Calculated properties

C substituting for O (site 4 of 5) in CaGe2O5 (space group P-1) (10% C) was studied in HSE06 (remark: doubtful: two programs disagree under PBEsol), where its maximum local spin moment equals 1.061 μB.
Within MACE-MPA-0 (machine-learned potential), a neutral Ga-on-Ni antisite in VNiGa (space group P63/mmc) (36-atom cell, from the pure elements) is found to have a defect formation enthalpy ΔHf of 0.67 eV.
Within OFR2, an As-for-Sn substitution (As(Sn)) in Hf2 Sn1 (space group I4/mcm) (1 out of 8) is found to have an energy of substitution of -1.39 eV.
Mg1 Sc4 Y5 (space group P4/mmm) was studied in MACE-MPA-0 (machine-learned potential), where its elastic stiffness c44 equals 36.30 GPa, its ν_VRH equals 0.279, its polycrystalline P-wave velocity equals 4.345 km s⁻¹, its shear sound speed (polycrystalline) equals 2.405 km s⁻¹ and its elastic Debye temperature θD equals 261.2 K.
Within LDA, Ti3Cu6Al (space group Amm2) (remark: doubtful: it includes the strain energy of another functional's geometry) is found to have a ΔHf of -0.15 eV atom⁻¹.
A Fe-for-Pd substitution (Fe(Pd)) in In1 Mg3 Pd3 (space group R-3m) (1 out of 12) was studied in LDA (remark: doubtful: it includes the strain energy of another functional's geometry), where its energy of substitution equals 2.63 eV.
A neutral Zr-on-Hf antisite defect (Zr(Hf)) in Hf1 Rh1 Ru1 Zr1 (space group F-43m) (32 atoms per supercell) was studied in r²SCAN, where its mean outward displacement of first-shell atoms from the defect site equals 0.020 Å and its maximum host-atom displacement equals 0.032 Å.
Within HSE12s, a Hf1 In3 Sc2(110) slab (space group P4/mmm) (film thickness 4.5 Å) is found to have a vacuum work function of 3.68 eV.
Within GGA-PBEsol, a neutral Cs vacancy (8-fold site) in Cs3CdCl5 (space group I4/mcm) (36-atom cell) is found to have a net spin magnetization integrated over the cell of 1 μB and a maximum local spin moment of 0.260 μB.
Within MACE-MPA-0 (machine-learned potential), RbSn2Cl5 (space group I4/mcm) is found to have an incompressibility of 9 GPa.
A S-for-O substitution (S(O)) in Lu2 O4 Sr1 (space group I4_1/amd) (1 out of 16) was studied in r²SCAN, where its lattice constant a equals 6.870 Å, its c lattice constant equals 9.699 Å, its average bond length at the dopant site (4 nearest neighbors) equals 2.671 Å and its change in average atomic volume equals 2.373 %.
Experiment gives undoped S2 Sn1 (hexagonal, P-3m1) a band gap of 2.22 eV (300 K). A Pb-for-Sn substitution (Pb(Sn)) in S2 Sn1 (space group I4_1/amd) (1 out of 8) was studied in HSE06, where its calculated maximum gap around the Fermi energy equals 1.191 eV and its calculated gap between the highest occupied and lowest unoccupied levels equals 1.191 eV.
Measurements on undoped KF (Fm-3m) find a band gap of 10.9 eV. S substituting for F in KF (space group Pm-3m) (1 in 16) was studied in GGA-PBEsol, where its calculated maximum gap around the Fermi energy equals 4.816 eV and its calculated gap between the highest occupied and lowest unoccupied levels equals 0.000 eV.
Within r²SCAN, Cu2 Sn7 Sr3 (space group P2/m) is found to have a lattice constant a of 4.655 Å, a unit-cell parameter b of 4.775 Å and a c lattice constant of 14.53 Å.
Within HSE06, Sr2AuN (space group R3m) is found to have a ΔHf of -0.59 eV atom⁻¹.
Within GGA-PBEsol, a neutral interstitial H atom (H(i)) in At1 O6 Rh1 Sr1 (space group P312) (27 atoms per supercell) (remark: doubtful: the cell isn't fully relaxed) is found to have a net spin magnetization integrated over the cell of 0.926 μB and a maximum local spin moment of 0.261 μB.
a Fr1 Hg1 Li1 Se2(100) slab (space group I-4m2) (film thickness 6.6 Å) was studied in GGA-PBEsol, where its E_vac − E_VBM equals 4.49 eV.
A Pt-for-Ni substitution (Pt(Ni)) in Ni1 Se2 (space group I4_1/amd) (1 out of 8) was studied in r²SCAN, where its electronic DOS in a window of about ±0.4 eV centered on the Fermi energy equals 0.384 states/eV per atom.
A C-for-B substitution (C(B)) in B1 Co2 Hf1 Ru1 (space group P2/m) (1 out of 6) was studied in r²SCAN, where its net spin magnetization integrated over the cell equals 5.494 μB and its maximum local spin moment equals 0.658 μB.
Rb5Cl4I (space group I4/mmm) was studied in GGA-PBEsol, where its me* equals 0.41 m0.
Within HSE12, a (010) slab of In1 Ti4 (~8 Å slab cut parallel to the {001} planes of the tetragonal parent structure) (remark: doubtful: the cells may be in different spin or electronic states, so their differences needn't come from the stated change) is found to have a vacuum work function of 3.63 eV.
a Hg5 S3 Se2(100) slab (space group C2) (film thickness 18.9 Å) was studied in WC (remark: doubtful: it includes the strain energy of another functional's geometry), where its surface energy per unit area equals 0.40 J/m².
Within r²SCAN, a CuMoO4-III(100) slab (space group P-1) (film thickness 4.6 Å) (remark: not the ground state) is found to have a surface energy per unit area of 2.31 J/m².
Within PBEsol+DMFT, F substituting for O in La4MnOS6 (space group P63mc) (1 in 4) (remark: not the ground state) is found to have a largest lasting magnetic moment of any d shell in the paramagnetic regime of 4.761 μB and a largest instantaneous d-shell magnetic moment of 4.787 μB.
Within LDA, an Au1 Cs1 Se3 U1(110) slab (space group Cmcm) (film thickness 8.0 Å) (remark: doubtful: it includes the strain energy of another functional's geometry) is found to have a surface energy per unit area of 0.59 J/m².
Within r²SCAN, the (10-10) surface of Mg6PtGa2 (space group P-62m) (13.4 Å film) is found to have a vacuum work function of 3.86 eV.
Within HSE06, Hf substituting for Nb in NbNi2 (space group Fd-3m) (1 in 8) (remark: doubtful) is found to have a net spin magnetization integrated over the cell of 12.02 μB.
Measurements on ErMn2Si2 (I4/mmm) find an ordered moment of 8.9 μB (for Er, 1.8 K, neutron powder diffraction). ErMn2Si2 (space group I4/mmm) was studied in r²SCAN, where its maximum local spin moment equals 2.613 μB.
Experimentally, InP (F-43m) has an electron affinity of 4.3 eV ((100) face, cleaned and annealed surface, UV photoemission). The (100) surface of InP (space group P42/mnm) (7.2 Å film) was studied in r²SCAN, where its conduction band minimum below the vacuum level equals 3.91 eV.
a Ba1 Ga3 Pt1(100) slab (space group I4mm) (film thickness 11.2 Å) was studied in HSE06, where its vacuum work function equals 3.53 eV.
Within LDA, Pd1 Pt2 Sn6 (space group P-3m1) is found to have an electronic DOS in a window of about ±0.2 eV centered on the Fermi energy of 0.350 states/eV per atom.
A Sn-for-Bi substitution (Sn(Bi)) in Bi1 Pd4 Pt1 (space group C2/m) (1 out of 6) was studied in r²SCAN, where its energy of substitution equals -1.04 eV.